HSE06 hybrid DFT run on V2MnIr2Ru [I4mm] finished: total magnetic moment per atom = 1.17 μB per atom
r2SCAN meta-GGA run on Lu2O2Te [P-3m1], on the lattice of Lu2O2Se finished: lowest zone-centre optic mode frequency (negative when imaginary) = 112.6 cm-1
HSE06 hybrid DFT run on Ga12Ru3Fe [Amm2], +2.4% biaxial strain in the (001) plane finished: longest Ru–X distance (X = first-shell neighbor) = 2.940 Å, out-of-plane strain ε⊥ for the (001) orientation = -1.280 %
DFT (PBEsol) run on Al2GaLuO6 [R3m] finished: ε(0) = 15.8
HSE06+D3(BJ) run on skippenite (Bi2Se2Te) [R-3m], at 1.5 GPa finished: calculated minimum direct energy gap = 0.986 eV [experimental value: Bi2Se2Te (alloy, R-3m) at ambient pressure: band gap 0.25 eV (ARPES at 10-80 K)]
PET-OMat-S (machine-learned potential) run on ScGe2TaO8 [I-4m2] finished: polycrystalline shear modulus in the Voigt-Reuss-Hill approximation = 83.04 GPa, Hill-averaged Young's modulus = 218.4 GPa, elastic constant C11 = 335.2 GPa, elastic constant C12 = 83.08 GPa, elastic constant C13 = 133.2 GPa, elastic constant C33 = 430.1 GPa
HLE17 run on Mg4PbSe5 [Imm2] (remark: doubtful) finished: directionally averaged hole effective mass (harmonic mean) = 3.834 m_0
r2SCAN meta-GGA run on Ga2CuAsS2 [I-4m2], +1% uniaxial strain along [100] finished: ΔE vs. the undeformed cell = 0.652 meV atom⁻¹, uniaxial stress (tension positive) = 1.085 GPa
SevenNet-l3i5 (machine-learned potential) run on GaSc3O [Pm-3m] finished: longitudinal wave velocity of the polycrystalline aggregate = 5.556 km s⁻¹, polycrystalline transverse sound velocity = 3.419 km s⁻¹, ΘD (elastic) = 442.1 K
r2SCAN meta-GGA run on Ga3PAs2 [Cmc21] finished: average volume per atom = 21.9 Å³/atom
r2SCAN meta-GGA run on ZnAuNb4C2 [P-6m2], on the lattice of Nb4AuAlC2 finished: DOS within ~0.2 eV of EF = 0.506 states/eV per atom
DFT-LDA run on GaAgZnSe2S [P1] (remark: doubtful: it includes the strain energy of another functional's geometry) finished: formation enthalpy = -0.51 eV per atom
r2SCAN meta-GGA run on alpha-Ga4GeO8 [C2/m] finished: ε(0) = 10.1
DFT-LDA run on body-centered cubic vanadium metal, -0.75% uniaxial strain along [111] finished: product of resistivity and electron mean free path along the c direction = 3.436 10⁻¹⁶ Ω m²
r2SCAN meta-GGA run on RbMgSb [P4/nmm], at 1 GPa (remark: without LO-TO splitting) finished: ω_max(Γ) = 268 cm-1
DFT (PBEsol) run on ordered Mg0.5Zn0.5Sr [P4/mmm] finished: elastic constant C13 = 18.50 GPa, elastic constant C33 = 33.70 GPa, elastic constant C44 = 22.35 GPa, unscreened plasma energy averaged over polarisation directions = 3.941 eV, intraband plasma frequency ωp (E ∥ ab) = 4.102 eV, ωp ∥ c = 3.597 eV
r2SCAN meta-GGA run on HfTiSi [P4/nmm], +0.8% uniaxial strain along [110] finished: a-axis length = 3.772 Å, c-axis lattice parameter = 7.247 Å, mass density = 8.194 g cm⁻³, avg. NN distance rNN = 2.690 Å, shortest Hf–X distance (X in the first shell) = 2.748 Å, longest Hf–X distance (X = first-shell neighbor) = 2.772 Å
HSE06 hybrid DFT run on Ga2ZnIr3 [P4/mmm] finished: DOS within ~0.2 eV of EF = 0.143 states/eV per atom
HSE06 hybrid DFT run on anatase-type zirconium(IV) oxide finished: calculated minimum direct energy gap = 5.825 eV [experimental value: ZrO2 (monoclinic, P21/c): smallest direct gap 5.3 eV (electron energy loss spectroscopy)]
BEEF-vdW run on ordered In0.5Al0.5Sb0.25As0.75 [P-4m2] (remark: doubtful: the gap is so narrow that the bands may be crossed or inverted) finished: calculated minimum direct energy gap = 0.070 eV
r2SCAN meta-GGA run on Al2GaB2P5 [R3m] finished: average volume per atom = 16.9 Å³/atom
PBEsol+SOC run on SnCuF6 [P-1], -3% uniaxial strain along [010] finished: maximum site-projected spin moment = 0.744 μB, largest single-atom μ_orb (magnitude) = 0.108 μB
HSE06 hybrid DFT run on AgCuB2S2Se2 [C2] finished: calculated minimum direct energy gap = 2.830 eV
PET-OMAD-S (machine-learned potential) run on Ga4AlP5 [I-4] finished: formation enthalpy = -0.43 eV per atom